In$_2$Al$_6$As$_5$N$_3$ (Pm) was studied in PET-MAD-S 1.6 (machine-learned potential), where its shear modulus (Hill average) equals 49.04 GPa, its Young's modulus (Hill average) equals 125.1 GPa, its highest zone-centre vibration of the computed cell equals 694.9 cm⁻¹, its Poisson's ratio (Hill average) equals 0.275, its Vickers hardness (empirical estimate) equals 7.405 GPa and its longitudinal speed of sound in a polycrystal equals 5.876 km/s.
Within rev-vdW-DF2, an isolated sheet of alpha-MoO$_3$ (1-layer-thick film) is found to have a computed band gap of 1.7 eV. Measurements on bulk MoO3 (orthorhombic alpha-MoO3, Pnma) find a band gap of 3.2 eV.
A (11-20) film of AuAg (about 7 Å thick, with Cu for the outermost Ag) was studied in GGA-PBEsol, where its work function equals 4.9 eV.
InGa$_2$As$_3$(1 0 0) surface (Imm2) (10.2 Å thick) was studied in r2SCAN+D3(BJ)-ATM, where its computed band gap equals 1.1 eV.
Within GGA-PBEsol, HfZrO$_4$(1 0 0) surface (Cmmm) (10.2 Å thick) is found to have a computed band gap of 2.5 eV.
tetragonal SnF$_2$(0 0 1) surface (8.2 Å thick) was studied in HSE06@PBE, where its electron affinity equals 1.8 eV.
Within PW91, SnGeO$_4$(0 1 0) surface (Cmmm) (6.6 Å thick) is found to have an electron affinity of 6.3 eV.
SnGe$_4$SeTe$_4$(11$\bar{2}$0) surface (R3m) (6.3 Å thick) was studied in GGA-PBEsol, where its mean distance to the nearest neighbour equals 2.660 Å, its distance between the film's outermost nuclei equals 4.172 Å and its shortest distance between two atoms equals 2.558 Å.
Within GGA-PBEsol, Cd$_3$HgSeTe$_3$(11$\bar{2}$0) surface (R3m) (4.5 Å thick) is found to have a computed smallest direct gap of 1.732 eV.
Within PBE+D3(BJ), a sheet of W2NbS4Se2 (Cm) (2 layers) is found to have a cleavage energy of 0.6 J/m2.
A neutral Si vacancy ($\mathrm{V_{Si}}$) (next to 4 Si) in Si$_4$Ge$_3$Sn (P3m1) (supercell of 32 atoms) was studied in r²SCAN, where its mean outward shift of the defect site's first shell of neighbours equals -0.570 Å and its largest shift of a host atom equals 2.000 Å.
Within PBE+D4, the (010) surface of SrGa2In2 (Imm2) (4.9 Å film) is found to have a density of states within about 0.2 eV of the Fermi level of 0.631 states/eV per atom.
Within revTPSS, Na2BiNbO6 (Fm-3m) (remark: doubtful) is found to have a hole mass (harmonic mean over directions) of 1.549 m_e.
Ti$_2$Pt$_2$GeSi (R3m) was studied in GGA-PBEsol (remark: without LO-TO splitting), where its highest zone-center phonon equals 325 cm-1.
LiAlO$_2$(0 0 1) surface (P4$_1$2$_1$2) (7.8 Å thick) was studied in GGA-PBEsol, where its mean distance to the nearest neighbour equals 1.759 Å, its distance between the film's outermost nuclei equals 6.451 Å and its shortest distance between two atoms equals 1.671 Å.
Within LDA, Hg4SeTeS2 (Pmm2) is found to have a volume of 28 Å³/atom.